{"formula": "Cu2HgIn2S5", "sg": "C2221, No. 20", "xc": "r2SCAN+rVV10", "crystallographic density Dx [g/cm³]": 5.47, "E_compound − E_competing phases [meV/atom]": 9, "cohesive energy [eV/atom]": 3.51}
{"formula": "AlTi4Te8", "sg": "F-43m, No. 216", "xc": "r2SCAN+rVV10", "volume per atom [Å^3/atom]": 27.5}
{"formula": "Zr3SiN", "sg": "Cmcm, No. 63", "case": "(130) slab", "xc": "r²SCAN", "energy of hydrogen adsorption with the regularized-restored SCAN (r²SCAN) functional [eV]": -1.562}
{"formula": "Bi2GeTe4", "sg": "R-3m, No. 166", "experiment": "volume = 29.61 Å³/atom (diffraction)", "xc": "r²SCAN", "volume per atom [Å^3/atom]": 33.6}
{"formula": "defect chalcopyrite HgGa2Te4", "sg": "I-4, No. 82", "xc": "HSE", "calculated direct band gap [eV]": 1.47, "calculated fundamental gap including spin–orbit effects [eV]": 1.16}
{"formula": "Ca2HfO4", "sg": "Pbam, No. 55", "xc": "r²SCAN", "calculated direct band gap [eV]": 4.37}
{"formula": "RbZn4P3", "sg": "P4/mmm, No. 123", "xc": "HSE", "calculated direct band gap [eV]": 0.99, "calculated fundamental gap including spin–orbit effects [eV]": 0.97}
{"formula": "LuCuAl", "sg": "Imma, No. 74", "xc": "r²SCAN", "volume per atom [Å^3/atom]": 17.4}
{"formula": "Hf3Ni5", "sg": "Cmcm, No. 63", "xc": "r²SCAN", "formation energy per atom [eV/atom]": -0.46}
{"formula": "Tc3Si", "sg": "Immm, No. 71", "xc": "r²SCAN", "total magnetic moment per atom [μB/atom]": 0.00}
{"formula": "ZrFe6Ga6", "sg": "Immm, No. 71", "xc": "r²SCAN", "bulk modulus B0 [GPa]": 135}
{"formula": "Hf2CoCuSn2", "sg": "P-4m2, No. 115", "case": "(001) slab, sites: 2", "xc": "RPA, on RPBE's structures", "RPA adsorption energy of CO [eV]": -1.20}